[HSEsol+SOC] Bi2FeNb6 (P-62m), (11-20) biaxial strain, ε = -4.5%: calculated band-gap energy = 0.00 eV
[rMS-RPBEl] ordered Hf0.5Zr0.5SeTe (P-3m1): calculated band-gap energy = 0.00 eV
[HSE06+D3] SnTeS4 (P2/m), +4.5% shear strain between [100] and [010]: calculated band-gap energy = 1.33 eV
[SCAN+rVV10] ordered SbGaS0.5Se2.5 (Cm), ε_[001] = -1.5%, uniaxial: calculated band-gap energy = 0.27 eV
[DFT (PBEsol)] B4Al3NAs6 (R3m): calculated band-gap energy = 0.00 eV
[vdW-DF-cx] Al5As4Sb (Imm2), +3.6% biaxial strain in the (001) plane, other dimensions held: calculated band-gap energy = 1.11 eV
[HSEsol] SnFeAg2S4 (Fmm2), (001) biaxial strain, ε = -2%: calculated band-gap energy = 1.38 eV
[PBEsol+D3(BJ)] Sr3Zn4Si2 (C2/m), at 6 GPa: calculated band-gap energy = 0.00 eV
[HSE03] AgCrP2S6 (P2/c) (remark: not the ground state): calculated band-gap energy = 1.86 eV [measured: optical gap = 1.32 eV (300 K, absorption onset from transmission and reflection)]
[DFT (r2SCAN)] YTeCl, atomically thin sheet: calculated band-gap energy = 2.20 eV
[hybrid DFT (HSE06)] AuAsSe (P21/m), P = 4.5 GPa: calculated band-gap energy = 0.00 eV
[DFT (LDA)] C9H7P3 (P-1): calculated band-gap energy = 1.13 eV